Computed values

DFT-r2SCAN gives Nb3MoC4 in R-3m a calculated density of 7.964 g/cm3, an average distance from each atom to its closest neighbor of 2.219 Å, a unit-cell parameter a of 3.151 Å, a c of 30.75 Å and a ⟨d⟩ from the Nb site to its 6 NNs of 2.233 Å.
DFT-PBEsol gives PdNiCo10Mn8 in I4/mmm ((001) plane strained biaxially by +1.2%) a density of states N(E) averaged over approximately EF ± 0.4 eV of 1.155 states/eV per atom, a spin polarisation in the vicinity of the Fermi level of 24.07 %, a largest local magnetic moment (spin contribution) of 2.720 Bohr magnetons, a total energy per atom referenced to zero strain of 2.506 meV/atom and a mean in-plane stress (negative in compression) of 3.029 GPa.
DFT-PBEsol gives tin ditelluride in Pa-3 ((111) plane strained biaxially by -1.5%) (remark: doubtful) a density of states N(E) averaged over approximately EF ± 0.4 eV of 0.550 states/eV per atom.
PET-OMat-S (machine-learned potential) predicts that Zn4CoRu3La2 in P-4m2 has a formation enthalpy of -0.03 eV per atom.
Measurements on unstrained C2H8ClN5O (P-1) find a volume of 9.67 Å³/atom (120 K, diffraction). r²SCAN+D4 predicts that C2H8ClN5O in P-1 (uniaxial strain ∥ [001]: -1.5%) has a volume per atom of 9.4 Å³ per atom.
DFT-r2SCAN predicts that TaZrSc2N4 in P2/m (uniaxial strain ∥ [001]: +1.5%) has a density of states N(E) averaged over approximately EF ± 0.2 eV of 0.270 states/eV per atom, a total energy per atom referenced to zero strain of 2.984 meV/atom and a stress along the uniaxial loading direction (positive for tension) of 5.848 GPa.
PET-OMAD-S (machine-learned potential) predicts that Cd4SSe2Te in Amm2 (under 8 GPa) has a volume per atom of 25.2 Å³ per atom.
PET-OMat-S (machine-learned potential) gives Cu3Ni6Ru4Co2 in C2/m (uniaxial strain ∥ [010]: -2.25%) a volume per atom of 11.7 Å³ per atom.
DFT-HSE06 predicts that AlIn5P4As2 in P3m1 ((11-20) plane strained biaxially by +1%) has a volume per atom of 26.0 Å³ per atom.
SevenNet-l3i5 (machine-learned potential) predicts that MgGeH6 in R-3 (remark: without LO-TO splitting) has a highest Γ-point phonon frequency of 1681 cm⁻¹.
LAK predicts that Ga4Sb3N in Pm-3m (remark: doubtful) has a density of states N(E) averaged over approximately EF ± 0.2 eV of 0.596 states/eV per atom.
SevenNet-0 (machine-learned potential) gives Ba2ZrGeO6 in P4/mmm a formation enthalpy of -2.72 eV per atom.
DFT-PBEsol predicts that Ga3ScN2As2 in Cm (under 3 GPa) has a volume per atom of 16.4 Å³ per atom.
DFT-PBEsol predicts that Cu6YLaCa in P6/mmm has a formation enthalpy of -0.14 eV per atom.
GW (G0W0 from r²SCAN) gives Al2In4P5As in P3m1 a calculated smallest valence-to-conduction band gap at the same k-point of 1.572 eV.
DFT-PBEsol gives AlIr2Ca2 in Immm a density of states N(E) averaged over approximately EF ± 0.2 eV of 0.442 states/eV per atom.
DFT-r2SCAN gives NaIrS2 in P-3m1 an electron effective mass of 0.41 m_0.
DFT-PBEsol predicts that IrRuMoO6 in P-3m1 (P-3m1 chemical order, 33% hetero-pairs) (remark: not the ground state) has a net magnetization of 0.21 μB per atom.
DFT (LDA) gives InGa2TeSe2 in P3m1 (+1% biaxial strain in the (0001) plane) a calculated bandgap of 0.00 eV.
DFT-r2SCAN gives Sc3VRu4 in R-3m (-0.75% biaxial strain in the (0001) plane) a unit-cell parameter a of 4.411 Å, a c of 21.95 Å, a calculated density of 7.947 g/cm3, an average distance from each atom to its closest neighbor of 2.640 Å, a shortest Ru–neighbor distance in the first coordination shell of 2.623 Å and a largest Ru–ligand distance in the first coordination shell of 3.283 Å.
DFT-r2SCAN predicts that Al3ZnNb2 in R-3m has a formation enthalpy of -0.41 eV per atom.
PET-OMAD-S+D3(BJ) (machine-learned potential) predicts that CBr4N2S3 in Pna21 (at 3 GPa) has a volume per atom of 18.9 Å³ per atom.
DFT-r2SCAN predicts that AlTl8 in I4/mmm has a volume per atom of 28.9 Å³ per atom.
DFT-r2SCAN gives Y2Sr3BaO6 in C2 a calculated bandgap of 0.00 eV.